DFT results

crystal & space group & system & functional & remark & result & experiment \\
\hline
NaCuC2 & P4/mmm & +0.5% uniaxial strain along [100] & r2SCAN meta-GGA & - & unit cell dimension c 4.913 Å; density 2.683 g/cm³; average nearest-neighbor distance ⟨d_NN⟩ 1.759 Å; shortest bond length from C to its first coordination sphere 1.244 Å; maximum first-shell bond length around carbon 1.244 Å; avg. transverse strain ε_T -0.080 % & unstrained NaCuC2 (P4/mmm): c = 4.96 Å (X-ray powder diffraction) \\
RhZr3Si3Ge2 & P-62m & constrained to the Zr3RhGa3Ge2 lattice & r2SCAN meta-GGA & - & electronic DOS in a window of about ±0.2 eV centered on the Fermi energy 0.604 states/eV per atom & - \\
Ta-Ir compound TaIr & Pnma & - & DFT (PBEsol) & - & v_t (polycrystal) 2.220 km s⁻¹; Debye temperature Θ_D from the average sound velocity 295.1 K & - \\
SrHfF6 & R-3m & - & DFT (PBEsol) & - & heat of formation -3.79 eV per atom & - \\
D022 Pd3V & - & +3% shear, axes [100] and [001] & PBEsol+SOC & - & electronic DOS in a window of about ±0.2 eV centered on the Fermi energy 0.856 states/eV per atom; largest single-site spin moment (m_max) 0.495 μB; largest single-atom μ_orb (magnitude) 0.005 μB & - \\
boron nitride (BN) & P-6m2 & pressurized to 3 GPa & r2SCAN+rVV10 & - & unit-cell parameter a 2.496 Å; unit cell dimension c 6.116 Å; density 2.498 g/cm³; average nearest-neighbor distance ⟨d_NN⟩ 1.441 Å; shortest bond length from N to its first coordination sphere 1.441 Å; maximum first-shell bond length around nitrogen 1.441 Å & BN (phase not stated) at ambient pressure: density = 2.25 g/cm³ (ceramic, 0 to 5% porosity); BN (α, hexagonal, P-6m2) at ambient pressure: a = 2.504, c = 6.661 Å \\
potassium magnesium gold selenide KMgAuSe2 & P2/c & - & r2SCAN+D3(BJ) & doubtful & harmonic average of the effective mass of holes over crystal directions 0.894 m0 & - \\
Ir-Ni-Ag compound Ir10NiAg & I4/mmm & - & TM & - & heat of formation 0.12 eV per atom & - \\
TiRhGe & P63/mmc & - & PET-OMAD-S (machine-learned potential) & - & volume 14.3 A^3/atom & - \\
ScInAl2N4 & P-4m2 & +1.6% biaxial strain in the (001) plane & DFT (PBEsol) & - & E_strain 3.344 meV/atom; mean in-plane stress (negative in compression) 2.628 GPa & - \\
GaInZn4Sr2Ge2 & Amm2 & constrained to the Sr2Zn4AlGaGe2 lattice & HSE06 hybrid DFT & - & electronic DOS in a window of about ±0.2 eV centered on the Fermi energy 0.196 states/eV per atom & - \\
SrCa2F6 & P-31m & -0.8% biaxial strain in the (0001) plane & HSE06 hybrid DFT & - & calculated bandgap energy 8.89 eV & - \\
cubic perovskite calcium ferrate(IV) & Pm-3m & - & LDA (VWN) & - & net magnetic moment μ 0.65 Bohr magnetons per atom & - \\
lithium barium tin oxide Li2BaSnO4 & I-42m & - & r2SCAN meta-GGA & - & total (electronic + ionic) dielectric constant 10.6 & - \\
manganese germanide Mn2Ge & P63/mmc & +0.5% (0001) biaxial strain & HSE06 hybrid DFT & - & electronic DOS in a window of about ±0.2 eV centered on the Fermi energy 0.611 states/eV per atom; spin polarisation of the electronic states near the Fermi level -51.24 %; largest single-site spin moment (m_max) 4.268 μB & - \\
thallium zirconium fluoride Tl2ZrF6 & P-3m1 & - & HSE06 hybrid DFT & - & calculated bandgap energy 6.05 eV & - \\
Mg-Cd-Au-Zn compound Mg2CdAu3Zn2 & Immm & - & HSE06 hybrid DFT & without LO-TO splitting & highest optical phonon frequency at Γ 239 cm^-1 & - \\
TiSe2 & Pnma & - & r2SCAN meta-GGA & doubtful: it relaxed to a cell whose proportions differ from the given one's by over 8% & lowest optical phonon frequency at Γ (imaginary shown as negative) 23.82 cm^-1 & - \\
Ru2Cu3 & I4/mmm & - & MACE-MPA-0 (machine-learned potential) & - & volume 12.8 A^3/atom & - \\
ZnMg4S4Te & Imm2 & - & GAM & doubtful & harmonic average of the effective mass of holes over crystal directions 0.621 m0 & - \\
vanadium tantalum tungsten germanide V2TaWGe8 & P-1 & - & HSE12 & - & volume 14.8 A^3/atom & - \\
lead aluminum tantalum oxide Pb2AlTaO6 & Fm-3m & - & r2SCAN+rVV10 & - & effective mass of electrons 0.28 m0 & - \\
RuPSe & P21/c & pressurized to 3 GPa & r2SCAN meta-GGA & - & lowest optical phonon frequency at Γ (imaginary shown as negative) 138.9 cm^-1 & - \\
TlSiP & R3m & - & DFT (PBEsol) & - & compression modulus 63 GPa & - \\